First-principles data

[DFT (PBE)] zinc-blende ZnS (F-43m), at 1.5 GPa (remark: without LO-TO splitting): highest zone-center phonon frequency = 271 cm⁻¹ [experiment: ZnS (F-43m) at ambient pressure: highest zone-centre phonon 277.5 cm⁻¹ (16 K, Raman scattering)]